* LaRu2P2 (space group #139): PBE lattice parameter a 4.050 Å, lattice parameter c 10.88 Å, theoretical density 7.504 g/cc, mean NN distance 2.522 Å, shortest interatomic distance 2.338 Å; vs experiment: a = 4.025, c = 10.662 Å (ThCr2Si2-type tetragonal, powder X-ray diffraction)
* GaIn6P7 (space group R3m): PBEsol lattice parameter a 4.114 Å, lattice parameter c 70.59 Å
* Zr5Al2C3 (space group #12), B dopant on a C site (B_C) (site 2 of 2), 1/9 substitution: PBEsol lattice parameter a 5.734 Å, b-axis length 3.311 Å, lattice parameter c 17.32 Å, average distance from the dopant site to its 6 nearest neighbors 2.333 Å, relative change in volume per atom 0.920 %
* PdAu2Ag2Sb (space group #115), Cd dopant on an Ag site (Cd_Ag) (next to 4 Au and 4 Pd), 12.5% Cd doping: LDA lattice parameter a 4.098 Å, lattice parameter c 7.159 Å, average distance from the dopant site to its 8 nearest neighbors 2.802 Å, relative change in volume per atom 0.501 %
* HfNbCN (space group #156), W dopant on a Nb site (W_Nb), 11.1% W doping: r²SCAN lattice parameter a 3.103 Å, lattice parameter c 5.443 Å, average distance from the dopant site to its 6 nearest neighbors 2.196 Å, relative change in volume per atom -0.548 %
* In5P3As2 (space group #8): PBE lattice parameter a 14.18 Å, b-axis length 4.279 Å, lattice parameter c 10.48 Å, theoretical density 4.904 g/cc, mean NN distance 2.601 Å, conventional unit cell angle β 119.5 degrees
* NiTe2 (space group #12), Co dopant on a Ni site (Co_Ni), -0.75% biaxial strain in the (10-10) plane, 1/8 doping: rev-vdW-DF2 lattice parameter a 6.799 Å, b-axis length 3.808 Å, lattice parameter c 5.082 Å, average distance from the dopant site to its 6 nearest neighbors 2.542 Å, relative change in volume per atom -0.164 %
* Zn5S4Se (space group #44): r²SCAN lattice parameter a 3.851 Å, b-axis length 19.25 Å, lattice parameter c 5.435 Å, theoretical density 4.403 g/cc, mean NN distance 2.342 Å, shortest interatomic distance 2.329 Å
* beta-Sn3N4: PBE lattice parameter a 8.936 Å, lattice parameter c 3.470 Å, theoretical density 5.705 g/cc, mean NN distance 2.051 Å, shortest interatomic distance 2.047 Å; vs experiment: Sn3N4 (γ, spinel, Fd-3m): density 7.42 g/cm³
* WTaS3Se (space group #156), As dopant on a Se site (As_Se), 1/4 substitution: PBE+D3(BJ) lattice parameter a 3.262 Å, lattice parameter c 12.10 Å, average distance from the dopant site to its 3 nearest neighbors 2.565 Å, relative change in volume per atom -0.409 %
* Cd2ZnSe3 (space group #156): PBEsol lattice parameter a 4.177 Å, lattice parameter c 20.71 Å
* TaNbAl6 (space group C2/m): PBEsol lattice parameter a 9.361 Å, b-axis length 3.830 Å, lattice parameter c 7.660 Å, theoretical density 5.776 g/cc, mean NN distance 2.706 Å, conventional unit cell angle β 114.2 degrees
* TaNbSSe3 (space group #156), Cl dopant on a Se site (Cl_Se) (site 2 of 6), 1/18 substitution: PBE+D3(BJ) lattice parameter a 3.384 Å, lattice parameter c 24.51 Å, average distance from the dopant site to its 3 nearest neighbors 2.540 Å, relative change in volume per atom -0.044 %
* Hf2Cd (space group I4/mmm): PBE lattice parameter a 3.099 Å, lattice parameter c 13.74 Å, theoretical density 11.81 g/cc, mean NN distance 3.077 Å, shortest interatomic distance 3.066 Å; vs experiment: a = 3.27, c = 11.88 Å (MoSi2 type)
* BiSbSe2I2 (space group #31), As dopant on a Se site (As_Se) (next to 1 Bi and 2 Sb), 1/8 substitution: PBE+D3(BJ) lattice parameter a 4.128 Å, b-axis length 8.676 Å, lattice parameter c 10.46 Å, average distance from the dopant site to its 3 nearest neighbors 2.772 Å, relative change in volume per atom -0.350 %
* W3MoS8 (space group #187), As dopant on a S site (As_S) (site 1 of 4), 1/24 substitution: rVV10 lattice parameter a 3.224 Å, lattice parameter c 24.86 Å, average distance from the dopant site to its 3 nearest neighbors 2.575 Å, relative change in volume per atom 0.338 %